DFT results

eta-AuSn4 in Ccce, -0.5% equibiaxial strain in (001) | revTPSS | volume: 25 Å³/atom [expt.: unstrained AuSn4 (Aea2): volume 24.84 Å³/atom (diffraction)]
PbMgS2 in R3m, at 6 GPa | LDA | volume: 25 Å³/atom
Cd5HgS3Te3 in P3m1 | Stillinger-Weber (force field) | volume: 29 Å³/atom
CoNi4Cu5 in P-6m2, -2.25% equibiaxial strain in (0001) | EAM (force field) | volume: 11 Å³/atom
rock-salt CrN in Fm-3m | LDA (remark: not the ground state) | volume: 8 Å³/atom [expt.: volume 8.92 Å³/atom (diffraction)]
TiMoS4 in P2/m, +2% equibiaxial strain in (001) | LDA | volume: 18 Å³/atom
ordered Ge0.625Si0.375 in P3m1, +1.2% equibiaxial strain in (0001) | PET-OMat-S (machine-learned potential) | volume: 23 Å³/atom
HgGa2S4 in Aem2 | SevenNet-l3i5 (machine-learned potential) | volume: 24 Å³/atom [expt.: HgGa2S4 (I-4): volume 22.21 Å³/atom (diffraction)]